DFT results

Sr4GeSeBr2 in P2/m, #10, keeping the Sr4GeSeI2 lattice / DFT-HSE06 / calculated smallest direct gap 0.404 eV / median energy of optical transitions 3.460 eV
Kr in Fm-3m / ωB97X / calculated smallest direct gap 12.92 eV; vs observed: Kr (solid, Fm-3m): band gap = 11.6 eV (single crystal)
Sc2In3Ga2N7 in I4mm, #107, at p = 4 GPa / DFT-r2SCAN / calculated smallest direct gap 0.974 eV
YLuAl2O6 in P-3m1 / SCAN / calculated smallest direct gap 4.602 eV
H8Zn3P2O12 in P21/c / PBEsol+U / calculated smallest direct gap 4.417 eV
Sr2NaAuO4 in P4/mmm / MS-PBEl / calculated smallest direct gap 1.865 eV
FeSbTe in P21/c, +2.25% uniaxial strain along [100], other dimensions held / HLE17 / calculated smallest direct gap 0.374 eV
α-Al4SiC4, -1% (0001) biaxial strain / DFT-HSE06 / calculated smallest direct gap 2.719 eV / orientationally averaged effective hole mass (harmonic average) 0.993 m_e / elastic strain energy 3.560 meV atom⁻¹ / average in-plane stress (tensile positive) -5.188 GPa; vs observed: unstrained Al4SiC4 (hexagonal wurtzite-type Al4SiC4, P63mc): smallest direct gap = 3.2 eV (phase modulated spectroscopic ellipsometry)
borazine (BNH2), at p = 2 GPa / DFT (LDA) / calculated smallest direct gap 4.926 eV
UCd2O5 in C2/c, #15 / DFT-HSE06 / calculated smallest direct gap 3.926 eV / orientationally averaged effective hole mass (harmonic average) 2.310 m_e
SO3 in P2_1/c, #14, ε_[001] = +1%, uniaxial / GLLB-SC / calculated smallest direct gap 8.994 eV
V2S5 in Pmmn, #59 / B3PW91 / calculated smallest direct gap 1.811 eV / median energy of optical transitions 4.028 eV
CaMgTi4O10 in Amm2 / r2SCAN+rVV10 / calculated smallest direct gap 3.235 eV
C2F3N in Cmc2_1, #36, at p = 3 GPa / HSE06+D3 / calculated smallest direct gap 8.713 eV
MgCdZnSe3 in P63mc / DFT-HSE06 / calculated smallest direct gap 2.131 eV / median energy of optical transitions 6.686 eV
chalcopyrite-type CuPN2 / QSGW / calculated smallest direct gap 4.306 eV